DFT results

| Formula | Symmetry | Functional | Remark | Net moment [μB per atom] | experimental value |
|---|---|---|---|---|---|
| orthorhombic MgCaH4 | Cmc21, No. 36 | r²SCAN | - | 0.0 | - |
| rhombohedral lead(II) sulfide (PbS) | R3m, No. 160 | r²SCAN | - | 0.0 | - |
| tetragonal iron(II) chromate (FeCrO4) | I41md, No. 109 | r2SCAN+U | - | 1.0 | - |
| hexagonal Pd3CsS4 | P6/mmm, No. 191 | r²SCAN | - | 0.1 | - |
| tetragonal VCr2O4 | I41md, No. 109 | r2SCAN+U | the magnetic order is undecided | 1.3 | - |
| orthorhombic ytterbium orthoaluminate (YbAlO3) | Pnma, No. 62 | HSE06 | - | 0.2 | saturation moment per atom 0.76 μB (2 K, angle-dependent magnetisation at 5 T) |
| tetragonal Au4Mn | I4/m, No. 87 | r²SCAN | - | 0.9 | saturation moment per atom 0.83 μB (Ni4Mo type, extrapolated to 0 K) |
| tetragonal LuLaSb | I4/mmm, No. 139 | r²SCAN | - | 0.0 | - |
| pyrochlore sodium tantalate | - | r2SCAN+rVV10 | - | 0.0 | - |
| orthorhombic OsTh2Si3 | Fmmm, No. 69 | r²SCAN | - | 0.0 | - |
| Zr4CrSi3 | I4/mcm | r²SCAN | - | 0.0 | - |
| tetragonal InCuGeSe4 | I-4, No. 82 | HSE06+D3 | - | 0.0 | - |